Within PET-OMat-S (machine-learned potential), rock-salt BaTe in Fm-3m (remark: without LO-TO splitting) is found to have a highest optical phonon frequency at Γ of 87 cm⁻¹.
Na2ClBr in R-3m (-1% biaxial strain in the (10-10) plane) was studied in DFT-PBE (remark: without LO-TO splitting), where its highest optical phonon frequency at Γ equals 199 cm⁻¹.
K1 La1 O6 Ti2 in Amm2, #38 (+1% equibiaxial strain in (001), other strain components zero) was studied in DFT-PBEsol (remark: without LO-TO splitting), where its highest optical phonon frequency at Γ equals 701 cm⁻¹.
Within DFT-PBE, As1 Ga1 (-3% strain applied along the [001] axis) (remark: without LO-TO splitting) is found to have a highest optical phonon frequency at Γ of 261 cm⁻¹. As measured, unstrained As1 Ga1 (F-43m) has a highest zone-centre phonon of 269.1 cm⁻¹ (polycrystal, 295 K, micro-Raman).
Ga1 In1 O3 in R-3, #148 (under biaxial strain of +2% in the (0001) plane) was studied in SevenNet-l3i5+D3(BJ) (machine-learned potential) (remark: without LO-TO splitting), where its highest optical phonon frequency at Γ equals 606 cm⁻¹.
Within DFT-PBEsol, Au1 In1 Se2 in P3m1, #156 (remark: without LO-TO splitting) is found to have a highest optical phonon frequency at Γ of 198 cm⁻¹.
Within PET-OMAD-S (machine-learned potential), Al1 B1 N3 Sc1 in P3m1, #156 (fixed GaAlBN3 cell) (remark: without LO-TO splitting) is found to have a highest optical phonon frequency at Γ of 1115 cm⁻¹.
A sheet of HfSeTe was studied in PET-OMAD-S (machine-learned potential) (remark: without LO-TO splitting), where its highest optical phonon frequency at Γ equals 207 cm⁻¹.
ordered Sn0.25Ge0.125Si0.625 in Cm, #8 was studied in GFN1-xTB (tight binding) (remark: without LO-TO splitting), where its highest optical phonon frequency at Γ equals 458 cm⁻¹.
Within GFN1-xTB (tight binding), Ge in Ia-3, #206 (remark: without LO-TO splitting) is found to have a highest optical phonon frequency at Γ of 228 cm⁻¹. Measurements on Ge (diamond, Fd-3m) find a highest zone-centre phonon of 300.6 cm⁻¹ (Raman).
Within PET-OMat-S (machine-learned potential), ordered MgGe0.5Si0.5N2 in Pc, #7 (remark: without LO-TO splitting) is found to have a highest optical phonon frequency at Γ of 854 cm⁻¹.
HfTa3Si3Ge in Pm was studied in MACE-MPA-0 (machine-learned potential) (remark: without LO-TO splitting), where its highest optical phonon frequency at Γ equals 427 cm⁻¹.
B6 Ba2 O12 Zn1 in R-3, #148 was studied in SevenNet-0 (machine-learned potential) (remark: without LO-TO splitting), where its highest optical phonon frequency at Γ equals 1483 cm⁻¹.
Ge1 Mg1 N2 in P3m1, #156 was studied in DFT-PBE (remark: without LO-TO splitting), where its highest optical phonon frequency at Γ equals 791 cm⁻¹.
Within PET-OMat-S (machine-learned potential), W2NbCrN4 in P3m1 (remark: without LO-TO splitting) is found to have a highest optical phonon frequency at Γ of 645 cm⁻¹.
Within PET-OMat-S (machine-learned potential), Bi1 Cu1 Mg1 in P4/nmm, #129 (remark: without LO-TO splitting) is found to have a highest optical phonon frequency at Γ of 196 cm⁻¹.
Within PBE+U, tausonite (SrTiO3) (-0.8% strain applied along the [111] axis) (remark: without LO-TO splitting) is found to have a highest optical phonon frequency at Γ of 540 cm⁻¹. Measurements on unstrained SrTiO3 (cubic perovskite, Pm-3m) find a highest zone-centre phonon of 546 cm⁻¹ (earlier experimental reports).
α-LiAlO2 in R-3m, #166 (under biaxial strain of +0.5% in the (11-20) plane) was studied in DFT (LDA) (remark: without LO-TO splitting), where its highest optical phonon frequency at Γ equals 724 cm⁻¹.
Ge1 Ta1 in P63/mmc, #194 was studied in MACE-MPA-0 (machine-learned potential) (remark: without LO-TO splitting), where its highest optical phonon frequency at Γ equals 223 cm⁻¹.
O8 Si2 Sn1 Ti1 in Pmmm, #47 was studied in rigid-ion Morse (force field) (remark: without LO-TO splitting), where its highest optical phonon frequency at Γ equals 975 cm⁻¹.
Within DFT-PBE, ordered Si0.5Ge0.5 in P-3m1, #164 (under biaxial strain of +3% in the (0001) plane) (remark: without LO-TO splitting) is found to have a highest optical phonon frequency at Γ of 429 cm⁻¹. When Si0.5Ge0.5 (diamond-type random alloy, Fd-3m) is measured, the highest zone-centre phonon is 490 cm⁻¹ (film, 300 K, Raman scattering).
Mg6S5Te in P3m1 was studied in SevenNet-l3i5 (machine-learned potential) (remark: without LO-TO splitting), where its highest optical phonon frequency at Γ equals 379 cm⁻¹.
ordered Ca0.5Sr0.5SnO3 in P4/mmm, #123 (at p = 4 GPa) was studied in DFT-PBEsol (remark: without LO-TO splitting), where its highest optical phonon frequency at Γ equals 842 cm⁻¹.
Bi2 O2 Se1 in I4/mmm, #139 (-1.5% strain applied along the [001] axis) was studied in DFT-PBEsol (remark: without LO-TO splitting), where its highest optical phonon frequency at Γ equals 432 cm⁻¹.